DFT results

compound & symmetry & case & functional & remark & result & observed \\
\hline
orthorhombic V$_{3}$Cu & Cmmm & - & PBEsol & - & compression modulus 189 GPa & - \\
rhombohedral LaAlO$_{3}$ & R$\bar{3}$c & Pd substituting for Al, site fraction 1/8 & HSE06 & doubtful & computed largest gap near E$_{F}$ 1.641 eV & undoped LaAlO3 (R-3c): band gap 5.6 eV (single crystal, optical measurement) \\
monoclinic Sn$_{5}$GeSe$_{6}$ (010) & C2/m & 18.7 Å thick & PBEsol & - & E$_{surf}$ 0.36 J/m² & - \\
monoclinic VTe$_{3}$ & P2$_{1}$/m & - & vdW-DF-C09 & doubtful: it includes the strain energy of another functional's geometry & E$_{f}$ -0.17 eV atom⁻¹ & - \\
tetragonal IrRh$_{2}$ (001) & I4$_{1}$/amd & 5.7 Å thick & HSE06 & - & density of states within about 0.2 eV of the Fermi energy 0.932 states/eV per atom & - \\
LuVO3 & Pnma & (100) surface, 5.5 Å film & r2SCAN & - & net spin moment 0.40 μB/atom & - \\
tetragonal Hf$_{2}$MnIr (110) & P4/mmm & 4.5 Å thick & r2SCAN & - & electron work function 4.06 eV & - \\
orthorhombic PuBr$_{3}$ & Cmcm & Cd substituting for Pu, site fraction 1/6 & rVV10+SOC & - & total magnetic moment per cell 22.56 μB; maximum local spin moment 4.623 μB; largest orbital moment magnitude on any atom 2.983 μB & - \\